[WC] CoPt₂Pd (P4/mmm, tetragonal) (remark: doubtful): magnetocrystalline anisotropy energy E_MCA (positive favors an easy axis) = 0.963 meV atom⁻¹, MAE per unit volume (positive for easy-axis anisotropy) = 11.01 MJ/m³
[PET-OMat-S (machine-learned potential)] AlBiSe (Cmc21) (remark: without LO-TO splitting): highest optical phonon frequency at Γ = 369 1/cm
[SevenNet-l3i5 (machine-learned potential)] FeCo₄Sn₅ (P4/mmm, tetragonal): E_form = 0.13 eV/atom
[r2SCAN] CuAgCdGeSe₂Te₂ (P1, triclinic), [010] axis strained uniaxially by -1%: volume = 27.3 A^3/atom
[SCC-DFTB+LJ (tight binding)] C₁₈H₁₂N₄ (P1̄, triclinic), at 1 GPa (remark: doubtful): hole effective mass mh* harmonically averaged over directions = 2.577 m₀
[rVV10] litharge (lead(II) oxide), [110] axis strained uniaxially by +1%: energy difference ΔE with respect to the unstrained lattice = 0.669 meV atom⁻¹, uniaxial stress (+ tensile, − compressive) = 1.031 GPa
[SCAN] Zr₂TiVS₈ (P3̄m1, trigonal), at 1 GPa: maximum local spin moment = 1.248 μ_B
[WC] TiAg (Pm3̄m, cubic): density of states within about 0.2 eV of the Fermi energy = 0.939 states/eV per atom, Fermi-surface average of vF = 2.837 10⁵ m/s, electron spin polarization in an energy window around EF = 0.56 %, maximum local spin moment = 0.602 μ_B
[N12] In₄Al₂NAs₅ (P3m1, trigonal), under biaxial strain of -3% in the (0001) plane: energy difference ΔE with respect to the unstrained lattice = 19.21 meV atom⁻¹, mean biaxial stress (tension positive) = -4.291 GPa
[r2SCAN] NbRuCoPt (Pmmm, orthorhombic), (001) biaxial strain, ε∥ = +3%, ε⊥ = 0: density of states within about 0.2 eV of the Fermi energy = 0.713 states/eV per atom, Fermi-surface average of vF = 3.632 10⁵ m/s, energy difference ΔE with respect to the unstrained lattice = 45.30 meV atom⁻¹, mean biaxial stress (tension positive) = 16.38 GPa
[HSEsol] W₆Os₇ (R3̄m, rhombohedral): density of states within about 0.4 eV of the Fermi energy = 0.639 states/eV per atom
[LDA] SnGeSeTe (R3m), +3% uniaxial strain along [0001]: volume = 26.3 A^3/atom
[r2SCAN] MnPt2Pd8 (C2/m), spins ferromagnetic: total magnetic moment per atom = 0.63 μB per atom
[r2SCAN] BeTl₂GeTe₄ (Fmm2, orthorhombic): volume = 30.3 A^3/atom
[r2SCAN] W₅Ag₃ (C2/m, monoclinic): volumetric mass density = 15.78 g cm⁻³, mean nearest-neighbour (NN) spacing = 2.637 Å, unit-cell parameter a = 9.860 Å, cell length b = 4.534 Å, unit-cell parameter c = 6.295 Å, interaxial angle β in the conventional cell = 111.6 deg
[LDA+U] cubic lead hafnate (Pm3̄m, cubic): effective mass of electrons = 0.27 m₀
[PBEsol] FrK₂NbO₄ (I4̄2m, tetragonal), +1.5% shear deformation between [110] and [001]: effective mass of electrons = 0.51 m₀
[PET-OMat-S (machine-learned potential)] TaNi₆Si (P4/mmm, tetragonal) (remark: without LO-TO splitting): highest optical phonon frequency at Γ = 298 1/cm
[SCAN+rVV10] K₂PdHg₂Cl₈ (C2/m, monoclinic) (remark: doubtful): effective mass of electrons = 1.62 m₀
[PET-OMAD-S (machine-learned potential)] Mg6LaSc (P4/mmm): E_form = -0.03 eV/atom
[vdW-DF2] Pd3Si4 (R-3m) (remark: doubtful: it relaxed to a cell whose proportions differ from the given one's by over 8%): density of states within about 0.2 eV of the Fermi energy = 0.459 states/eV per atom
[CHGNet 0.3.0 (machine-learned potential)] Tl2WF6 (P-3m1): volume = 18.0 A^3/atom
[r2SCAN+SOC] Rb₂MgBr₂Cl₂ (I4/mmm, tetragonal), lattice fixed to that of Cs₂MgBr₂Cl₂ (remark: doubtful): hole effective mass mh* harmonically averaged over directions = 3.264 m₀
[PET-OMAD-S+D3(BJ) (machine-learned potential)] Bi₂S₂Se (Pnnm, orthorhombic): E_form = -0.38 eV/atom
[r2SCAN-L] Au₂AlBSe₄ (I4̄, tetragonal): calculated bandgap = 0.50 eV
[rev-vdW-DF2] MgCu₂SiSe₄ (I4̄2m, tetragonal): volume = 22.2 A^3/atom [expt.: MgCu2SiSe4 (Pmn21): volume = 21.98 Å³/atom (293 K, diffraction)]
[PET-MAD-S 1.6 (machine-learned potential)] Zr2WTi2C5 (R3m), R3m order with 25% unlike pairs: volume = 11.3 A^3/atom
[LDA] Cr3Si-type V₃Pt, uniaxial strain ∥ [111]: -3%, transverse dimensions constant: density of states within about 0.2 eV of the Fermi energy = 1.396 states/eV per atom
[LDA] inverse Heusler Mn₂CoGe (F4̄3m, cubic), under biaxial strain of -0.75% in the (001) plane: density of states within about 0.2 eV of the Fermi energy = 0.841 states/eV per atom, Fermi-surface average of vF = 1.278 10⁵ m/s, electron spin polarization in an energy window around EF = 91.10 %, maximum local spin moment = 2.454 μ_B, magnetocrystalline anisotropy energy E_MCA (positive favors an easy axis) = 0.017 meV atom⁻¹, MAE per unit volume (positive for easy-axis anisotropy) = 0.244 MJ/m³
[HSE06] Sc₆AlGaO₂ (Fmmm, orthorhombic), [010] axis strained uniaxially by -0.5%: calculated bandgap = 0.00 eV
[r2SCAN] In₃Au₂Co₂Sb₃ (P3m1, trigonal): volume = 21.0 A^3/atom
[HSE06] gadolinium oxytelluride (I4/mmm, tetragonal): maximum local spin moment = 6.859 μ_B